Simulation summary

Task: estimate the r²SCAN result for tetragonal Er2SbO2 (space group I4/mmm) (on the lattice of La2SbO2).
Answer: DOS near E_F (about ±0.2 eV) 2.113 states/eV per atom, electron spin polarization in an energy window around E_F -93.21 % and maximum local spin moment 2.876 Bohr magnetons

Task: estimate the GGA-PBEsol result for orthorhombic intermetallic Hf2Mo (space group Cmcm) (-1% uniaxial strain along [010]).
Answer: min. optical phonon freq. at Γ (imag. as negative) 69.24 cm⁻¹

Q: What does r²SCAN give for orthorhombic MgTa2O6 (magnesium tantalum oxide) (space group Imm2)?
A: The hole conductivity effective mass (directional harmonic mean) is 1.543 m_e.

Task: estimate the HSE result for ZrTiZn10 (space group C2/m).
Answer: DOS near E_F (about ±0.4 eV) 0.350 states/eV per atom, Hill-averaged shear modulus G_H 51.00 GPa, aggregate Young's modulus Y (VRH) 128.8 GPa, highest phonon frequency at q = 0 for the cell used in the calculation 247.1 cm⁻¹, mixing energy relative to TiZn5 and ZrZn5 in the Cmmm structure 6.505 meV/atom and polycrystalline Poisson's ratio ν (Hill average) 0.263

Task: estimate the HSE result for tetragonal Cd3SnSe4 (cadmium tin selenide) (space group I-42m).
Answer: calculated E_g (direct) 2.146 eV

Q: What does PBEsol+SOC give for cubic intermetallic YTiIrZn (space group F-43m)?
A: The atomic volume is 17.6 Å3/atom.

Q: What does rVV10 give for monoclinic SnPb3F4Br4 (space group Cm) (-0.8% uniaxial strain along [010]) (remark: without LO-TO splitting)?
A: The highest phonon wavenumber at q = 0 (without LO–TO splitting) is 337 cm⁻¹.

Q: What does r²SCAN give for SnCSi3 (space group Cm)?
A: The average distance d_avg from Sn to the 4 nearest atoms is 2.489 Å and the average distance d_avg from C to the 4 nearest atoms is 2.072 Å.

Task: estimate the r²SCAN result for rhombohedral RbB2NbO6 (space group R-3).
Answer: calculated E_g (direct) 2.727 eV

Task: estimate the HSE result for spinel CdIn2O4 (space group Fd-3m) (-2.4% biaxial strain in the (111) plane).
Answer: a-axis length 9.109 Å, D_calc 7.147 g/cm^3, average nearest-neighbor distance ⟨d_NN⟩ 2.164 Å, shortest Cd nearest-neighbour distance 2.171 Å, longest Cd bond length in the first coordination shell 2.190 Å and out-of-plane strain ε_⊥ for the (111) orientation 2.075 %
Experimentally, unstrained CdIn2O4 (spinel, Fd-3m) has a = 9.167 Å and a density of 6.92 g/cm³ (powder).

Task: estimate the LDA result for trigonal Zr2SSeTe2 (space group P3m1).
Answer: formation enthalpy -1.04 eV atom⁻¹

Task: estimate the r2SCAN+rVV10 result for tetragonal NaMnSb (sodium manganese antimonide) (space group P4/nmm) (-0.5% uniaxial strain along [100]).
Answer: maximum local spin moment 4.456 Bohr magnetons
Measurements on unstrained NaMnSb (P4/nmm) find an ordered moment of 4.08 μB (for Mn, at 24 K, by neutron diffraction).

Q: What does HSE give for tetragonal intermetallic TiAu2Zn (space group P4/mmm) (remark: doubtful: it includes the strain energy of another functional's geometry)?
A: The formation enthalpy is -0.30 eV atom⁻¹.

Q: What does r²SCAN give for orthorhombic HfMoB4 (hafnium molybdenum boride) (space group Immm)?
A: The atomic volume is 9.3 Å3/atom.

Q: What does HSE give for cubic Al4AsBi3 (space group P-43m)?
A: The calculated band gap E_g is 0.59 eV.

Task: estimate the r²SCAN result for BaSrSn2Te4 (space group P2/m).
Answer: a-axis length 8.137 Å, unit-cell parameter b 4.694 Å, c-axis length 8.195 Å, D_calc 5.466 g/cm^3, average nearest-neighbor distance ⟨d_NN⟩ 3.276 Å and conventional-cell β 109.3 degrees